Simulation summary

ordered NaNbSe1.5Te0.5 in Cm, monoclinic by DFT-PBEsol → orientationally averaged effective hole mass (harmonic average) 0.765 m_e
ordered Hf0.2Zr0.2Ti0.6N in I4mm, tetragonal, C_N (next to 1 Hf, 4 Ti and 1 Zr), 4% C by DFT (r2SCAN) → N(E) within ~0.4 eV of EF 0.396 states/eV per atom
CdGa2GeO6 in C2/c, monoclinic by MACE-MPA-0+D3(BJ) (machine-learned potential) → incompressibility 97 GPa
magnesium sulfate in I41/amd, tetragonal, (110)-oriented surface, 7.0 Å film by hybrid DFT (HSE06) → E_vac − E_VBM 9.2 eV
BaGaMg in P4/nmm, tetragonal, Sn_Ga, 1 in 8 by DFT (LDA) → N(E) within ~0.4 eV of EF 0.674 states/eV per atom
AuMg3Pt12 in P4/mmm, tetragonal, Li_Mg (site 1 of 2), 1 in 6 by DFT (r2SCAN) → energy of substitution 0.8 eV
Cu2MnRh5 in I4/mmm, tetragonal, Vac_Mn[0], 32-atom cell by hybrid DFT (HSE06) → N(E) within ~0.4 eV of EF 0.737 states/eV per atom, spin polarisation near the Fermi level 26.26 %, total spin moment ms of the cell 7.269 Bohr magnetons, maximum site-projected spin moment 4.216 Bohr magnetons
A15 trimolybdenum silicide, Rh_Mo, 1 in 24 by r²SCAN+D3(BJ)-ATM+SOC → N(E) within ~0.4 eV of EF 0.509 states/eV per atom
orthorhombic platinum silicide in Pnma, orthorhombic, Pd_Si, 1 in 16 by HSE12s → N(E) within ~0.4 eV of EF 0.177 states/eV per atom
LaRu in P63/mmc, hexagonal, (11-20)-oriented surface, 7.3 Å film by hybrid DFT (HSE06) → N(E) within ~0.2 eV of EF 0.522 states/eV per atom
GaIn6N7 in Imm2, orthorhombic, O_i[0], 28-atom cell, from the pure elements by PBEsol+D3(BJ) (remark: doubtful: it includes the strain energy of another functional's geometry) → formation energy 0.2 eV
Ba4BrSbTe2 in I4/mmm, tetragonal by DFT-PBEsol (remark: without LO-TO splitting) → highest-frequency Γ mode without LO–TO splitting 112 cm⁻¹
Mn3O6W in R3, rhombohedral by optB86b-vdW → maximum site-projected spin moment 4.307 Bohr magnetons [lab value: ordered moment = 4.2 μB (Ni3TeO6-type, for Mn, 5 K, neutron powder diffraction)]
MoV8 in I4/mmm, tetragonal by PET-MAD-S 1.6 (machine-learned potential) → second-order elastic constant C44 27.39 GPa, ν_VRH 0.377, vL (polycrystal) 5.298 km/s, polycrystalline transverse sound velocity 2.355 km/s, ΘD (elastic) 330.2 K
magnesium orthovanadate in R-3m, rhombohedral by optB86b-vdW+U → theoretical widest gap in the density of states around EF 3.729 eV, theoretical HOMO-LUMO gap 3.729 eV [lab value: Mg3V2O8 (Cmce): optical gap = 3.85 eV (fundamental absorption boundary, optical absorption)]
AlIn3N6Sc2 in P31m, trigonal, O_N (next to 3 In and 1 Sc), 5.56% O by DFT-PBEsol → theoretical widest gap in the density of states around EF 1.264 eV, theoretical HOMO-LUMO gap 0.000 eV
AgAuCuGa2 in Fmm2, orthorhombic by optB88-vdW (remark: doubtful: it includes the strain energy of another functional's geometry) → energy of mixing ΔE_mix (reference states: Ag2CuGa2 and Au2CuGa2, both in space group I4mm) -14.08 meV/atom
Nb2PdS6 in C2/m, monoclinic, Bi_S (site 2 of 3), 1 in 18 by r²SCAN+D3(BJ)-ATM → N(E) within ~0.4 eV of EF 0.248 states/eV per atom
Sc4GeS3 in I4/mmm, (100) surface, 7.8 Å film by DFT-PBEsol (remark: doubtful) → N(E) within ~0.2 eV of EF 0.331 states/eV per atom
Au2BaCaMg in I-4m2, tetragonal, Zn_Mg, 1 in 5 by DFT (r2SCAN) → length of lattice vector a 4.581 Å, c-axis lattice parameter 13.22 Å, average of the 8 shortest interatomic distances from the doping site 3.068 Å, per-atom volume change ΔV/V0 -1.100 %
Sc4RuIr3 in I4/mmm, neutral Ru vacancy, 32-atom cell by DFT (r2SCAN) → N(E) within ~0.4 eV of EF 0.318 states/eV per atom
NiOTe in P4/nmm, tetragonal by DFT-PBEsol → N(E) within ~0.4 eV of EF 0.738 states/eV per atom
CdPb3Te4 in R-3m, rhombohedral, (11-20)-oriented surface, 9.0 Å film by DFT-PBEsol → E_vac − E_VBM 4.8 eV
LaPdAuSn2 in P21/m, (010) surface, 6.9 Å film by DFT-PBEsol (remark: doubtful) → N(E) within ~0.2 eV of EF 0.659 states/eV per atom